DFT results

According to HSE06, TaIr5 [C2/m] has a volume of 15 Å³/atom.
At the MACE-MPA-0 (machine-learned potential) level, Hf4C2TeSe [R3m, #160] (m/n superlattice, m = 1, n = 1) shows a volume of 17 Å³/atom.
According to PBEsol, LuGdO3 [P3m1, #156] (m/n superlattice, m = 1, n = 1) has a volume of 13 Å³/atom.
According to HSE06+D3(BJ), TaNbSe2S2 [Cm] (1 + 1 superlattice) has a volume of 19 Å³/atom.
According to PBEsol, Cr2V5Nb5 [Pmma, #51] (m/n superlattice, m = 2, n = 2) has a volume of 15 Å³/atom.
At the HSE06 level, GaZnTi [P63/mmc, #194] shows a volume of 15 Å³/atom.
According to PET-MAD-S 1.6 (machine-learned potential), Mo2NbZrSiGe [Pm, #6] (m/n superlattice, m = 1, n = 1) has a volume of 17 Å³/atom.
At the SOGGA level, Sr6Sn2O [P-3m1] shows a volume of 31 Å³/atom.
According to HSE06, FeMoV3Ti3 [R-3, #148] (m/n superlattice, m = 2, n = 2) has a volume of 14 Å³/atom.
At the PBEsol level, Am2O2BrCl [P4mm, #99] (m/n superlattice, m = 1, n = 1) shows a volume of 18 Å³/atom.
At the OFR2 level, Ga2WNb2Ta [P4mm, #99] (m/n superlattice, m = 1, n = 1) shows a volume of 16 Å³/atom.
According to MACE-MPA-0 (machine-learned potential), Mn4TiTaB2 [Amm2, #38] (m/n superlattice, m = 1, n = 1) has a volume of 11 Å³/atom.
At the PET-OMat-S (machine-learned potential) level, CsAuHgTeSe [Aem2] (1 + 1 superlattice) shows a volume of 37 Å³/atom.
According to PBEsol, PbZrBa2O6 [C2/m, #12] has a volume of 15 Å³/atom.
According to HSE06, BiTaTi [P4/nmm, #129] has a volume of 19 Å³/atom.
According to r2SCAN+rVV10, FeLa2Ba [R3m, #160] has a volume of 35 Å³/atom.
At the HISS level, Hf2OsAl3 [P63/mmc] shows a volume of 17 Å³/atom.
At the r²SCAN level, Ni2ZrSi2 [I4/mmm, #139] shows a volume of 14 Å³/atom. Experimentally, it has a volume of 13.61 Å³/atom (diffraction).
According to HSE06+D3(BJ), NbTaS4 [P-3m1, #164] (m/n superlattice, m = 2, n = 2) has a volume of 18 Å³/atom.
At the r²SCAN level, RbScSeS [Pm] (3 + 3 superlattice) shows a volume of 26 Å³/atom.
According to PBEsol, CsCN [R3m] has a volume of 24 Å³/atom.
At the PET-OMat-S (machine-learned potential) level, ZrTiIr4Cu2 [P4/mmm] (2 + 2 superlattice) shows a volume of 15 Å³/atom.
According to r²SCAN, AgHgAlGaO4 [P-6m2] (2 + 2 superlattice) has a volume of 12 Å³/atom.
According to r²SCAN, VIr2Si3 [R3m] has a volume of 15 Å³/atom.